InKO6Te2 in Pnma, orthorhombic, structure from r2SCAN relaxation
functional: r²SCANh
theoretical lowest direct bandgap: 4.02 eV

reedmergnerite (BNaO8Si3)
functional: PBE0
theoretical lowest direct bandgap: 7.95 eV

N8Si5Sr2 in Pmn21, orthorhombic, structure from r2SCAN relaxation
functional: HSE06
theoretical lowest direct bandgap: 4.50 eV
lab value: optical gap 4.4 eV (approximate, reflection spectrum)

orthorhombic FeLuO3, DFT+U geometry obtained with the r2SCAN functional
functional: HISS
theoretical lowest direct bandgap: 4.70 eV
lab value: optical gap 2.06 eV (orthorhombic perovskite, powder, direct-transition Tauc fit, UV-vis absorbance)

pyrite-type PtSb2
functional: HSEsol
theoretical lowest direct bandgap: 0.36 eV
lab value: smallest direct gap 0.4 eV

Bi12GeO20 in I23, on the r2SCAN structure
functional: CAM-B3LYP
theoretical lowest direct bandgap: 6.84 eV

Na2O13Ti6 in C2/m, monoclinic, structure from r2SCAN relaxation
functional: DD-RSH-CAM
theoretical lowest direct bandgap: 6.04 eV
lab value: band gap 3.5 eV (powder)

ε-FeSi in P213
functional: B3LYP
theoretical lowest direct bandgap: 0.69 eV
lab value: smallest direct gap 0.08 eV (single crystal, 4.2 K, infrared reflectivity and THz spectroscopy)

Ta2NiS5 in Cmcm, on the r2SCAN+rVV10 structure
functional: TASK
theoretical lowest direct bandgap: 0.13 eV
lab value: band gap 0.27 eV (orthorhombic layered Cmcm, single crystal, infrared spectroscopy)

Fe2Mo3O8 in P63mc
functional: HSEsol
theoretical lowest direct bandgap: 1.88 eV
lab value: optical gap 1.0 eV (taken as a direct gap, at room temperature, from a Tauc plot of absorption, on a single crystal)

wurtzite CdSe, at the r2SCAN+rVV10 geometry
functional: QSGW
theoretical lowest direct bandgap: 2.33 eV
lab value: band gap 1.7 eV (hexagonal)

gamma-Bi2O6W
functional: r²SCAN
theoretical lowest direct bandgap: 2.57 eV

Fe2O4Si in Pnma, orthorhombic
functional: B3LYP
theoretical lowest direct bandgap: 3.22 eV

B1 FLi
functional: HSEsol
theoretical lowest direct bandgap: 11.71 eV
lab value: band gap 13.7 eV (single crystal, optical absorption)

CsCuS3Zr in Cmcm, orthorhombic, structure from r2SCAN relaxation
functional: HSE06 with spin-orbit coupling
theoretical lowest direct bandgap: 1.52 eV
lab value: band gap 1.42 eV (diffuse reflectance)

rhombohedral CsGeI3, at the r2SCAN+rVV10 geometry
functional: an optimally tuned hybrid with spin-orbit coupling
theoretical lowest direct bandgap: 1.27 eV
lab value: band gap 1.6 eV

ClTl in Pm-3m, cubic
functional: HSE06
theoretical lowest direct bandgap: 2.96 eV
lab value: smallest direct gap 3.42 eV

PbVO3Cl in Pnma
functional: HSE06, corrected for spin-orbit coupling
theoretical lowest direct bandgap: 3.51 eV
lab value: band gap 2.25 eV (powder, diffuse reflectance)

B3CsO5 in P212121, orthorhombic, structure from r2SCAN relaxation
functional: r²SCANh
theoretical lowest direct bandgap: 7.01 eV
lab value: optical gap 7.42 eV (absorption edge)

InRbS2 in C2/c, monoclinic, at the r2SCAN+rVV10 geometry
functional: CAM-B3LYP
theoretical lowest direct bandgap: 5.95 eV

rock-salt SnTe in Fm-3m
functional: r²SCAN+D4
theoretical lowest direct bandgap: 0.09 eV
lab value: band gap 0.3 eV (NaCl type)

H3KO6Se2 in Pbcn, orthorhombic
functional: rVV10
theoretical lowest direct bandgap: 4.16 eV
lab value: optical gap 4.88 eV (single crystal, 293 K, optical absorption edge)

orthorhombic Ba2O4Si, structure from r2SCAN relaxation
functional: r²SCAN0
theoretical lowest direct bandgap: 7.53 eV

Na2ZnGe2Se6 in I4/mcm, on the r2SCAN+rVV10 structure
functional: HSE06 with spin-orbit coupling
theoretical lowest direct bandgap: 2.38 eV

dimorphite (As4S3)
functional: revPBE
remark: it relaxed far from the starting structure
theoretical lowest direct bandgap: 2.80 eV

anatase O2Ti in I41/amd, tetragonal
functional: HSEsol
theoretical lowest direct bandgap: 4.02 eV
lab value: smallest direct gap 3.5 eV (anatase)

α-Li2IrO3 in C2/m
functional: HSE06+D3
theoretical lowest direct bandgap: 1.23 eV
lab value: band gap 0.34 eV (optical conductivity onset)

La10OSe14 in I41/acd, tetragonal, at the r2SCAN+rVV10 geometry
functional: B3LYP
theoretical lowest direct bandgap: 2.81 eV

tetragonal ClLaO
functional: r²SCANh
theoretical lowest direct bandgap: 5.48 eV

AgCl6Cs2Sb double perovskite
functional: B3LYP
theoretical lowest direct bandgap: 3.69 eV

BaIn2O4 in P21/c, monoclinic, structure from r2SCAN relaxation
functional: PBEsol-1/2
theoretical lowest direct bandgap: 3.08 eV
lab value: band gap 2.8 eV (monoclinic, powder, diffuse reflectance)

CdI6Tl4 in P4/mnc, tetragonal, at the r2SCAN+rVV10 geometry
functional: GLLB-SC
theoretical lowest direct bandgap: 3.16 eV
lab value: optical gap 2.8 eV (at an unstated temperature)